First-principles data

r2SCAN+U+rVV10 run on clinopyroxene CaMnGe2O6 finished: maximum local magnetic moment = 4.20 μ_B, magnetic polarization J = 0.00 T, FM stabilisation energy against the most favourable competing order = -10 meV per magnetic atom; vs lab value: ordered moment 4.1 μB (for Mn, 1.4 K)
r2SCAN run on Nb3Co (Pm-3n, #223) (remark: the magnetic order is undecided) finished: maximum local magnetic moment = 1.35 μ_B, magnetic polarization J = 0.00 T, magnitude of the spin polarisation of the Fermi-level density of states = 0.00 %, FM stabilisation energy against the most favourable competing order = 0.0 meV per magnetic atom
r2SCANh run on LaTi7O16 (Immm) finished: maximum local magnetic moment = 0.42 μ_B, magnetic polarization J = 0.00 T, FM stabilisation energy against the most favourable competing order = -40 meV per magnetic atom
r2SCAN run on Fe31IrPd32 (I4/mmm, #139) finished: maximum local magnetic moment = 3.30 μ_B, magnetic polarization J = 1.46 T, magnitude of the spin polarisation of the Fermi-level density of states = 55 %, FM stabilisation energy against the most favourable competing order = 17 meV per magnetic atom